DFT results

Crystal, Symmetry, System, Theory, Result, lab value
Tl2HgSiSe4, I-42m, -, HSE06, cell length a 8.134 Å; lattice constant c 6.786 Å; ρ 7.052 g/cc; average nearest-neighbor distance 2.614 Å; minimum first-shell distance around Hg 2.705 Å; longest Hg bond length in the first coordination shell 2.705 Å, "a = 8.003, c = 6.688 Å, density 7.39 g/cm³ (tetragonal, X-ray density)"
ScGaAl₂N₄, "Cm, no. 8", -, r2SCAN, cell length a 11.77 Å; b 3.223 Å; lattice constant c 5.582 Å; ρ 4.002 g/cc; average nearest-neighbor distance 1.919 Å; angle β between the conventional lattice vectors a and c 118.3 °, -
cubic cesium silver bismuth bromide, -, at 1 GPa, r2SCAN, cell length a 11.21 Å; ρ 5.015 g/cc; average nearest-neighbor distance 3.013 Å; minimum first-shell distance around Ag 2.768 Å; longest Ag bond length in the first coordination shell 2.768 Å; change in cell volume -3.525 %, "Cs2AgBiBr6 (double perovskite, Fm-3m) at ambient pressure: a = 11.271 Å"
In2Ga2BAs5, I-4m2, -, r2SCAN, cell length a 3.968 Å; lattice constant c 29.11 Å; ρ 5.466 g/cc; average nearest-neighbor distance 2.416 Å, -
tetragonal InTe, I4/mcm, -, r2SCAN, cell length a 8.599 Å; lattice constant c 7.208 Å; ρ 6.042 g/cc; average nearest-neighbor distance 3.024 Å; mean interatomic distance between tellurium and its 2 nearest neighbouring atoms 2.830 Å, "a = 8.437, c = 7.139 Å (TlSe type, tetragonal), density 6.29 g/cm³ (298 K)"
Au₃Sn₆BiSb₂, "C2/m, no. 12", +0.75% uniaxial strain along [001], r2SCAN, cell length a 7.323 Å; b 12.72 Å; lattice constant c 7.172 Å; ρ 9.299 g/cc; average nearest-neighbor distance 2.886 Å; minimum first-shell distance around Sn 2.810 Å, -
SrCaAuBi, "F-43m, no. 216", -, r2SCAN, cell length a 7.786 Å; ρ 7.511 g/cc; average nearest-neighbor distance 3.371 Å, -
Rb2Zn2OS2, C2/m, -, HSE06, cell length a 12.08 Å; b 3.946 Å; lattice constant c 7.697 Å; ρ 4.038 g/cc; average nearest-neighbor distance 2.333 Å; angle β between the conventional lattice vectors a and c 121.1 °, -